Sc$_3$Al$_2$N$_5$ (scandium aluminum nitride) in R$\bar{3}$m | DFT-PBEsol | a: 3.053 angstrom | c: 37.34 angstrom
FeNi$_2$ intermetallic in I4/mmm | DFT-PBE | a: 2.515 angstrom | c: 10.59 angstrom | density: 8.585 g/cm^3 | mean nearest-neighbor separation: 2.503 angstrom | shortest interatomic distance: 2.503 angstrom [observed: FeNi2 (awaruite, Pm-3m): density = 8.1 g/cm³ (natural mineral, specific gravity, minor Co, S and SiO2)]
TiPtSi (titanium platinum silicide) in F$\bar{4}$3m | DFT-PBE | a: 5.902 angstrom
AgVOSe in Pmm2, N replacing O (N$_\text{O}$), 25% N | DFT-r2SCAN | a: 3.480 angstrom | lattice parameter b: 3.806 angstrom | c: 5.563 angstrom | average of the 2 shortest interatomic distances from the doping site: 1.843 angstrom | volume change per atom: -0.843 %
TaNb$_3$N$_4$ (tantalum niobium nitride) in Pmm2 | DFT-PBEsol | a: 2.955 angstrom | lattice parameter b: 5.518 angstrom | c: 5.118 angstrom
ScInAlN$_3$ (scandium indium aluminum nitride) in P3m1, Pb replacing In (Pb$_\text{In}$), under -1.5% of biaxial strain in the (0001) plane, 1 in 4 | DFT-PBEsol | a: 3.075 angstrom | c: 7.783 angstrom | average of the 6 shortest interatomic distances from the doping site: 2.359 angstrom | volume change per atom: 1.555 %
YIn3N4 in Pm-3m, C substituting for N (next to 6 In), 12.5% C | DFT-r2SCAN | a: 4.751 angstrom | average of the 6 shortest interatomic distances from the doping site: 2.369 angstrom | volume change per atom: 1.224 %
C$_2$GeSi$_5$ in Cm | DFT-PBE | a: 7.116 angstrom | lattice parameter b: 7.083 angstrom | c: 4.915 angstrom | density: 3.179 g/cm^3 | mean nearest-neighbor separation: 1.935 angstrom | β (conventional cell): 91.41 deg
KAlSeTe in Fmmm | DFT-PBE | a: 6.793 angstrom | lattice parameter b: 11.96 angstrom | c: 12.09 angstrom
Pb$_2$ZrTiO$_6$ (lead zirconate titanate 50/50) in P4mm, Bi replacing Pb (Bi$_\text{Pb}$) (site 2 of 2), 1 in 8 | DFT-PBEsol | a: 4.006 angstrom | c: 8.330 angstrom | average of the 4 shortest interatomic distances from the doping site: 2.282 angstrom | volume change per atom: -0.402 %
L12 Fe$_3$Pt in Pm$\bar{3}$m, Mn replacing Fe (Mn$_\text{Fe}$), 8.33% Mn | DFT-PBEsol | a: 3.677 angstrom | average of the 12 shortest interatomic distances from the doping site: 2.615 angstrom | volume change per atom: 0.779 %
beta-AgMgSb, Bi replacing Sb (Bi$_\text{Sb}$), 1 in 8 | DFT-PBE | a: 4.464 angstrom | c: 6.920 angstrom | average of the 9 shortest interatomic distances from the doping site: 3.116 angstrom | volume change per atom: 0.761 %
inverse spinel dicadmium stannate in Imma | DFT-PBEsol | a: 6.417 angstrom | lattice parameter b: 6.488 angstrom | c: 9.458 angstrom | density: 6.875 g/cm^3 | mean nearest-neighbor separation: 2.120 angstrom | mean Sn–neighbor distance (6 nearest neighbors): 2.109 angstrom
WMoS$_4$ (tungsten molybdenum sulfide) in P$\bar{6}$m2, vanadium replacing Mo, 11.1% V | PBE+D3(BJ) | a: 3.154 angstrom | c: 12.00 angstrom | average of the 6 shortest interatomic distances from the doping site: 2.344 angstrom | volume change per atom: -0.659 %
ScAgS2 in R3m | DFT-PBEsol | a: 3.702 angstrom | c: 20.27 angstrom | density: 4.490 g/cm^3 | mean nearest-neighbor separation: 2.480 angstrom | shortest interatomic distance: 2.388 angstrom
Sb$_4$Se$_3$Te$_3$ in Pm | PBE+D3(BJ) | a: 7.192 angstrom | lattice parameter b: 4.149 angstrom | c: 9.984 angstrom | density: 6.350 g/cm^3 | mean nearest-neighbor separation: 2.881 angstrom | β (conventional cell): 103.7 deg
Cd$_2$SSe in P3m1, Cl replacing S (Cl$_\text{S}$), 25% Cl | DFT-PBEsol | a: 4.279 angstrom | c: 6.929 angstrom | average of the 4 shortest interatomic distances from the doping site: 2.755 angstrom | volume change per atom: 3.727 %
NaZnSb (sodium zinc antimonide) in P4/nmm | DFT-r2SCAN | a: 4.424 angstrom | c: 7.430 angstrom [observed: a = 4.42, c = 7.478 Å (tetragonal PbClF (Cu2Sb) type, single crystal, 173 K, single-crystal X-ray diffraction)]
In2CS in R3m, Ga substituting for In (4-fold site), 1 in 26 | DFT-PBE | a: 3.841 angstrom | c: 20.08 angstrom | average distance from the impurity site to its closest neighbour: 1.965 angstrom | volume change per atom: -0.838 %
LiAuS in Fddd, Bi substituting for S, 1 in 8 | DFT-PBE | a: 9.196 angstrom | lattice parameter b: 9.540 angstrom | c: 11.08 angstrom | average of the 6 shortest interatomic distances from the doping site: 2.875 angstrom | volume change per atom: 4.355 %
ZrNbO$_4$ (zirconium niobium oxide) in P$\bar{4}$m2 | DFT-PBE | a: 3.593 angstrom | c: 5.174 angstrom | density: 6.168 g/cm^3 | mean nearest-neighbor separation: 2.060 angstrom | mean Nb–neighbor distance (4 nearest neighbors): 2.045 angstrom
zinc blende gallium mononitride in F$\bar{4}$3m | DFT-PBEsol | a: 4.499 angstrom [observed: a = 4.52 Å (cubic, 300 K)]
WMoSSe$_3$ in Pmn2$_1$ | PBE+D3(BJ) | a: 3.247 angstrom | lattice parameter b: 12.64 angstrom | c: 5.618 angstrom
CdBe4Au3 in R3 | DFT-r2SCAN | a: 6.594 angstrom | c: 8.483 angstrom